{"compound": "Al6As5Sb", "space_group": "P-4m2", "system": "at 3 GPa", "method": "r²SCAN+rVV10", "cell volume per atom [Å³ per atom]": 22.9}
{"compound": "Zr4RuCu", "space_group": "Cmmm, orthorhombic", "method": "HISS", "cell volume per atom [Å³ per atom]": 19.2}
{"compound": "A15 V3Si", "space_group": "Pm-3n, cubic", "system": "uniaxial [110] strain of -2%", "observed": "unstrained V3Si (Pm-3n): volume = 13.15 Å³/atom (diffraction)", "method": "LDA", "cell volume per atom [Å³ per atom]": 12.2}
{"compound": "beta-BaHfP2O8", "method": "LDA+U", "cell volume per atom [Å³ per atom]": 14.2}